{"compound": "greenockite (CdS)", "system": "neutral Li interstitial defect (Liᵢ), 36 atoms per supercell", "method": "DFT (PBE)", "largest shift of a host atom [Å]": 0.126}
{"compound": "PdNi(112̄0) surface", "space_group": "R3̄m, rhombohedral", "system": "8.1 Å thick film", "method": "DFT (PBEsol)", "magnetic moment [μB/atom]": 0.55}
{"compound": "Ta₂O₅(010) surface", "space_group": "Cmmm, orthorhombic", "system": "13.0 Å thick film", "method": "DFT (PBEsol)", "calculated smallest direct gap [eV]": 1.959, "experiment": "bulk Ta2O5 (Amm2): band gap 4.0 eV (powder, diffuse reflectance)"}
{"compound": "clausthalite (PbSe)", "system": "(110)-oriented surface, 13.2 Å thick film", "method": "hybrid DFT (HSE06)", "electron affinity [eV]": 3.51, "experiment": "PbSe (Fm-3m): electron affinity 4.2 eV"}